DFT results

## Ge₄STe₃ [Cm], Ga dopant on a Ge site (site 1 of 3), 6.25% Ga
PBE results
theoretical gap between filled and empty levels: 0.000 eV

## InSc₃N₄ [Cmmm], neutral missing N atom (next to 1 In and 5 Sc), 32-atom cell
PBEsol results
mean outward shift of the defect site's first shell of neighbours: 0.045 Å
largest shift of a host atom: 0.224 Å

## H₄MnO₂Cl₂ [C2/m]
TPSS results
magnetic moment: 0.6 μB per atom

## SnSi₂O₆ [C2]
r2SCAN results
formation energy: -2.5 eV per atom

## GeSiO4 [Cc], (010) surface, 8.9 Å film
PBE results
ionization energy: 6.9 eV

## MgO [Fm-3m], (001) slab, 17.0 Å film
SCAN results
remark: doubtful: it includes the strain energy of another functional's geometry
surface energy: 1.2 J/m²
measured: surface energy = 1.2 J/m² ((001) face, extrapolated to 0 K, cleavage or contact angle)

## VTiNbTaO₈ [Cm]
LDA results
density of states within about 0.4 eV of the Fermi level: 0.410 states/eV per atom
spin polarisation near the Fermi level: 48.08 %
largest spin moment on one atom: 1.281 μB
energy of mixing from Nb2TiVO8 and Ta2TiVO8 in the Cm structure: 1.303 meV/atom

## ZrNb3C2N2 [P3m1]
PET-OMat-S (machine-learned potential) results
shear modulus (Hill average): 133.7 GPa
Young's modulus (Hill average): 343.9 GPa
elastic constant C11: 472.9 GPa
elastic constant C12: 150.7 GPa
elastic constant C13: 164.6 GPa
elastic constant C33: 507.1 GPa

## Cu2Sb-type MnAlGe [P4/nmm], (100) surface, 5.8 Å film
PBEsol results
mean distance to the nearest neighbour: 2.487 Å
distance between the film's outermost nuclei: 4.164 Å
shortest distance between two atoms: 2.440 Å

## SnMg₂GeO₆ [R3], Bi dopant on a Sn site, 1 in 4
AM05 results
net spin moment of the cell: 0.936 μB
largest spin moment on one atom: 0.150 μB

## half-Heusler BiPtGd
PBE results
magnetic moment: 2.3 μB per atom
measured: saturation moment per atom = 2.167 μB (single crystal, in a saturating field, 1.4 K, high-field magnetisation)

## Au9HgSn2 [C2], (100) surface, 13.1 Å film
r2SCAN results
work function: 4.7 eV

## Sn [Cmce], (001) slab, 9.7 Å film
PBE results
work function: 4.0 eV
measured: Sn (phase not stated): work function = 4.42 eV (polycrystal, less well substantiated, contact potential difference)

## La₂SrS₂Se₂ [Cc], P dopant on a S site (site 1 of 2), 25% P
revPBE results
remark: doubtful: the moment doesn't fit the electron count, so bands are partly filled on this k-mesh
net spin moment of the cell: 0.500 μB
largest spin moment on one atom: 0.178 μB

## Bi₂Sb₂SeSTe₄ [Cm], 2D slab, 3 layers
PBE+D3(BJ) results
cleavage energy: 0.5 J/m²

## AlScO₃ perovskite, Y dopant on a Sc site, 1 in 8
PBEsol results
lattice constant a: 5.246 Å
lattice constant b: 7.229 Å
lattice constant c: 4.957 Å
mean distance from the doped site to its 8 nearest neighbours: 2.342 Å
change in volume per atom: 1.301 %

## CaPbTe2 [R-3m], (11-20) surface, 9.0 Å film
PBE results
theoretical band gap: 1.4 eV

## zincblende GaSb [F-43m]
PET-MAD-S 1.6 (machine-learned potential) results
volume: 29 Å³ per atom

## Al₂NiCo, (110)-oriented film, about 10 Å thick, with Mn for the outermost Al
r2SCAN results
magnetic moment: 1.1 μB per atom

## TiZrSe₄ [P2/m], under -1.5% of biaxial strain in the (100) plane
LDA results
density of states within about 0.4 eV of the Fermi level: 0.269 states/eV per atom

## Si-II, neutral H interstitial, 32-atom cell, from the pure elements
MACE-MPA-0 (machine-learned potential) results
remark: doubtful
formation energy: 0.7 eV

## AlBN₂ [Pmc2₁]
HSE06@PBE results
theoretical widest gap near the Fermi level: 5.556 eV
theoretical gap between filled and empty levels: 5.556 eV

## HfZr2TiN2 [Amm2], (010) surface, 11.5 Å film
vdW-DF-C09 results
work function: 2.8 eV

## Al2NP [C222], S substituting for P, under +0.8% of biaxial strain in the (110) plane (on the ordered crystal's own axes), 1 in 8
PBE results
substitution energy: -1.2 eV

## ScGe2SbSe5 [P3m1], sheet, 2 layers
LDA results
cleavage energy: 0.5 J/m²

## La2GeBr2 [R-3m]
rev-vdW-DF2 results
volume: 33 Å³ per atom

## W2MoO9 [P-3m1]
PBEsol results
volume: 14 Å³ per atom

## CoFeB [Fmmm], Mn dopant on a Fe site, 1 in 12
PBEsol results
substitution energy: -0.1 eV

## Nb₂Hf [P-3m1]
PBEsol results
theoretical band gap: 0.0 eV

## Li₄PH [I4₁/a], (001) slab, 6.0 Å film
HSE06@PBE results
theoretical band gap: 2.3 eV

## SnHfS₂Se₂ [P3m1], Fe dopant on a Sn site, 1 in 4
rev-vdW-DF2 results
lattice constant a: 3.694 Å
lattice constant c: 12.03 Å
mean distance from the doped site to its 6 nearest neighbours: 2.453 Å
change in volume per atom: -3.051 %

## Al₆GaP₇ [Cm], neutral missing P atom (site 3 of 7), 42-atom cell
PBEsol+D3 results
remark: doubtful: the moment doesn't fit the electron count, so bands are partly filled on this k-mesh
theoretical widest gap near the Fermi level: 0.548 eV
theoretical gap between filled and empty levels: 0.000 eV